formula	space group	case	functional	remark	result	experimental value
Mg2TiO4	Pbam	-	BLYP	-	calculated bandgap 2.64 eV	-
ZnTa2O6	Imm2	-	GAM	-	formation energy per atom -2.12 eV per atom	-
Cr2Mn3Al	P4/mmm	at 5 GPa	DFT-HSE06	without LO-TO splitting	highest Γ-point phonon frequency 450 cm⁻¹	-
VMoSi4C6	P3m1	-	PET-OMat-S (machine-learned potential)	-	bulk modulus B 201 GPa	-
CaCuBN	P4/nmm	-	rMS-RPBEl	-	D(E) averaged from about 0.2 eV below to about 0.2 eV above E_F 0.265 states/eV per atom	-
rock-salt ZrC	Fm-3m	+1% uniaxial strain along [111]	rev-vdW-DF2	without LO-TO splitting	highest Γ-point phonon frequency 427 cm⁻¹	unstrained ZrC (Fm-3m): zone-centre TO phonon = 13 THz (zone-centre optical mode, TO and LO not distinguished)
YAgSe2	P3m1	-	PET-OMAD-S (machine-learned potential)	-	bulk modulus B 60 GPa	-
Mg4Sc4CoNi	Cmmm	-	DFT-PBEsol	-	magnetic moment per atom 0.02 Bohr magnetons per atom	-
InGa4AlSb6	P3m1	-4.5% uniaxial strain along [11-20]	SOGGA	-	strain-induced change in total energy 14.55 meV/atom; tension-positive uniaxial stress -3.646 GPa	-
In6AsPS4	C2/m	-	PET-MAD-S 1.6 (machine-learned potential)	-	formation energy per atom -0.46 eV per atom	-
delafossite AgAlO2	R-3m	+1.6% biaxial strain in the (10-10) plane	DFT-HSE06	-	calculated bandgap 2.64 eV	unstrained AgAlO2 (3-layer polytype, R-3m): band gap = 3.2 eV (powder, diffuse reflectance)
NaAcSbH	P-6m2	-	DFT-r2SCAN	-	hole eff. mass (directional harmonic avg.) 0.750 m₀	-
BaSrCuAs2	Cmc21	-	DFT-PBEsol	-	D(E) averaged from about 0.2 eV below to about 0.2 eV above E_F 0.615 states/eV per atom; G_VRH 22.18 GPa; Young's modulus E in the Hill approximation 57.25 GPa; isotropic Poisson ratio (VRH) 0.291; aggregate compressional wave velocity V_P 3.732 km/s; polycrystalline transverse sound velocity 2.028 km/s	-
Nb4GaSiN2	P-6m2	-	DFT-PBEsol	-	D(E) averaged from about 0.2 eV below to about 0.2 eV above E_F 0.436 states/eV per atom; G_VRH 93.33 GPa; Young's modulus E in the Hill approximation 243.3 GPa; elastic stiffness constant C11 286.1 GPa; elastic stiffness constant C12 141.7 GPa; elastic stiffness constant C13 177.3 GPa	-
LiZrSe2	P-3m1	+1.5% uniaxial strain along [0001], other dimensions held	DFT-r2SCAN	-	lowest zone-center optical phonon frequency (negative if imaginary) 141.1 cm⁻¹	-
SnSi3Ge3C	Cm	-	PET-OMAD-S (machine-learned potential)	-	formation energy per atom 0.26 eV per atom	-
Mn2Co3Al	Cmmm	+0.75% biaxial strain in the (100) plane	DFT-r2SCAN	-	lowest zone-center optical phonon frequency (negative if imaginary) 153.6 cm⁻¹	-
ScNiAs	F-43m	on the lattice of ScPdAs	DFT (LDA)	-	magnetic moment per atom 0.00 Bohr magnetons per atom	-
Mg5S3SeTe	Imm2	+2.25% shear strain between [100] and [010]	MS0	-	calculated bandgap 2.47 eV	-
TaRh	P4/mmm	on the lattice of TaPt	DFT (LDA)	-	lowest zone-center optical phonon frequency (negative if imaginary) 125.1 cm⁻¹	-
Ta2O5	Pmmn	-1.5% uniaxial strain along [010]	DFT-PBEsol	-	lowest zone-center optical phonon frequency (negative if imaginary) 23.64 cm⁻¹; average κ_L at 300 K 10.89 W m-1 K-1; isotropic average of the lattice thermal conductivity tensor at 300 K in the absence of isotopic disorder 10.90 W m-1 K-1	Ta2O5 (phase not stated): thermal conductivity = 0.12 W/(m K) (cross-plane, 0.5-2.0 um sputtered film on silicon)
CuCN	P6mm	-	DFT-r2SCAN	doubtful: it includes the strain energy of another functional's geometry	formation energy per atom 0.32 eV per atom	CuCN (phase not stated): formation enthalpy = 96.2 kJ/mol (298 K)
B2NP	P3m1	+3% biaxial strain in the (10-10) plane, other dimensions held	optB88-vdW	-	strain-induced change in total energy 26.97 meV/atom; half-trace of the in-plane stress tensor (compression negative) 14.82 GPa	-
ZnIn4Sb4S	R3m	-	HSE12s	-	atomic volume 32.3 Å³/atom	-